First-principles data

When orthorhombic VCrO4 in Cmcm is calculated with r2SCAN, the atomic volume is 11.4 Å3/atom. As measured, it has a volume of 11.38 Å³/atom (diffraction).
When Y2IrSi3 in P6/mmm is calculated with r2SCAN, the net magnetic moment μ is 0.00 μB/atom.
We ran r2SCAN on YZn2Ga2 in I4/mmm and found that its net magnetic moment μ is 0.00 μB/atom.
We ran r²SCAN+rVV10 on Ta3NbB4S2 in P3m1 and found that its formation energy from the elements is -0.92 eV atom⁻¹.
We ran r2SCAN on rhombohedral Cu3ZnO6H6Cl2 in R-3m and found that its formation energy from the elements is -1.03 eV atom⁻¹.
When orthorhombic GeNF in Iba2 is calculated with r²SCAN+rVV10, the mass per unit volume is 4.48 g/cm^3, the energy relative to competing phases is 23 meV/atom and the cohesive energy of the solid is 4.46 eV atom⁻¹.
When tetragonal Mn2EuKO6 in P4/mmm is calculated with r2SCAN, the mass per unit volume is 6.17 g/cm^3, the energy relative to competing phases is 58 meV/atom and the cohesive energy of the solid is 4.94 eV atom⁻¹.
We ran r²SCAN+rVV10 on cubic perovskite HgRbF3 and found that its net magnetic moment μ is 0.00 μB/atom.
We ran r2SCAN on orthorhombic Fe8V2C in Cmmm and found that its net magnetic moment μ is 1.69 μB/atom.
We ran diffusion Monte Carlo on cohesion (with LDA's fixed nodes) on orthorhombic YBO2Se in Cmc21 and found that its DMC atomization energy per atom is 6.46 eV atom⁻¹.
When C2HO2NS2 in P-1 is calculated with r²SCAN+D4, the formation energy from the elements is -0.49 eV atom⁻¹.
We ran r²SCAN+rVV10 on trigonal Ni8NbTe2 in P-3 and found that its formation energy from the elements is 0.02 eV atom⁻¹.